PBE0 run on Sc2Se3 (Pnma), -2% biaxial strain in the (100) plane finished: calculated minimum direct band gap = 1.655 eV; vs experiment: unstrained Sc2Se3 (Fddd): band gap = 2.13 eV
DFT-r2SCAN run on tantalum nitride (P6₃mc) finished: V/N = 12.9 Å³/atom; vs experiment: TaN (P6/mmm): volume = 11.31 Å³/atom (diffraction)